WC predicts that Ru2Ti (space group Cmmm) has a mean density of states in a window of roughly ±0.2 eV centred on E_F of 1.164 states/eV per atom.

DFT-r2SCAN predicts that AlLuCO (space group P63mc) has a mean atomic volume of 12.7 Å3/atom.

DFT-r2SCAN predicts that ScBr2I (space group P63/mmc) (on the lattice of TlBr2I) (remark: without LO-TO splitting) has a highest Γ-point phonon frequency of 151 1/cm.

DFT-PBEsol predicts that NbWSi2 (space group P4mm) has a Debye temperature from elastic constants of 493.3 K.

MACE-MPA-0 (machine-learned potential) predicts that Ru2Ni2SrBaGe4 (space group C222) has a mean atomic volume of 20.3 Å3/atom.

DFT-r2SCAN gives CaPtPb2O6 (space group Cmmm) (+3% uniaxial strain along [100]) a calculated VBM–CBM gap of 0.00 eV.

DFT-PBEsol predicts that ScTe (space group P-6m2) has a basal-plane resistivity scaling figure of merit (ρ_0λ) of 11.39 10⁻¹⁶ Ω m², a ρλ figure of merit for c-axis transport of 13.59 10⁻¹⁶ Ω m² and a total energy with respect to the NiAs structure type of 68.51 meV/atom.

DFT-PBEsol gives MgBeSi2As4 (space group I-42m) an electron effective mass of 0.16 m0.

BEEF-vdW predicts that BiAuCaSr (space group F-43m) (remark: without LO-TO splitting) has a highest Γ-point phonon frequency of 135 1/cm.

DD-r2SCANH gives GaPOS3 (space group P1) (+2.4% [001] uniaxial strain, lateral dimensions fixed) a calculated minimum direct band gap of 5.060 eV.

rVV10 gives SnMo3S7Te (space group P3m1) (under uniaxial strain of +1% in the [1-100] direction) (remark: without LO-TO splitting) a highest Γ-point phonon frequency of 412 1/cm.

HSE06+D3(BJ) gives TlSiS3 (space group P-31m) a calculated minimum direct band gap of 1.792 eV.

DFT-r2SCAN gives Heusler SnPd2Hf a mean density of states in a window of roughly ±0.2 eV centred on E_F of 0.378 states/eV per atom and a Fermi velocity averaged over the Fermi surface of 5.708 10⁵ m/s.

DFT-r2SCAN gives Zn5CdS4Se2 (space group P3m1) (at p = 0.5 GPa) a mean atomic volume of 21.4 Å3/atom.

r2SCAN+rVV10 predicts that NaGaO2 (space group R-3m) (+2% biaxial strain in the (0001) plane) has a mean atomic volume of 10.4 Å3/atom. Measurements on unstrained NaGaO2 (Pna21) find a volume of 13.12 Å³/atom (diffraction).

DFT-PBEsol gives Zn6Au2AgHf3 (space group Immm) a polycrystalline longitudinal sound velocity of 3.838 km/s, a polycrystalline shear wave velocity of 1.736 km/s and a Debye temperature from elastic constants of 231.5 K.